First-principles data

Task: estimate the r²SCAN+rVV10 result for Sc5HfAg4 (P4/mmm).
Answer: average DOS within approximately ±0.2 eV of the Fermi level 0.809 states/eV per atom

Task: estimate the HSE result for intermetallic U₂Ir₂In (P4/mbm).
Answer: average DOS within approximately ±0.2 eV of the Fermi level 0.653 states/eV per atom, spin polarization around the Fermi energy 28.56 % and maximum spin magnetic moment on a single atom 1.859 μ_B

When Mn3Ba2Sb2O2 (I4/mmm) is measured, the ordered moment is 3.62 μB (for Mn, the larger of the two Mn sites' moments, at 6 K, by neutron diffraction, on a single crystal).
Task: estimate the PBEsol+SOC result for Mn₃Ba₂Sb₂O₂ (I4/mmm).
Answer: average DOS within approximately ±0.2 eV of the Fermi level 0.483 states/eV per atom, maximum spin magnetic moment on a single atom 3.787 μ_B and magnitude of the largest atomic orbital magnetic moment 0.032 μ_B

Task: estimate the GGA-PBEsol result for intermetallic Fe₅Co₄Ni (P4/mmm).
Answer: average DOS within approximately ±0.2 eV of the Fermi level 0.974 states/eV per atom, spin polarization around the Fermi energy -70.80 % and maximum spin magnetic moment on a single atom 2.715 μ_B

Task: estimate the r²SCAN result for cobalt tungsten arsenide (CoWAs₂) (P6₃/mmc).
Answer: average DOS within approximately ±0.2 eV of the Fermi level 0.498 states/eV per atom, shear modulus (VRH average) 108.3 GPa, Young's modulus E in the Hill approximation 273.6 GPa, stiffness matrix element C11 295.9 GPa, stiffness matrix element C12 121.4 GPa and stiffness matrix element C13 141.0 GPa

Task: estimate the rMS-RPBEl result for intermetallic Y₄Rh₃Pt (P4/mmm) (ε_biax = +3% in the (110) plane).
Answer: average DOS within approximately ±0.2 eV of the Fermi level 0.518 states/eV per atom

Task: estimate the BEEF-vdW result for intermetallic Li₈Cu (I4/mmm) (ε_biax = +2% in the (100) plane, all other strains zero).
Answer: average DOS within approximately ±0.2 eV of the Fermi level 0.472 states/eV per atom

Task: estimate the MS2 result for yttrium lead carbide (Y₃PbC) (Pm3̄m) (ε_biax = +1.6% in the (110) plane).
Answer: average DOS within approximately ±0.2 eV of the Fermi level 0.488 states/eV per atom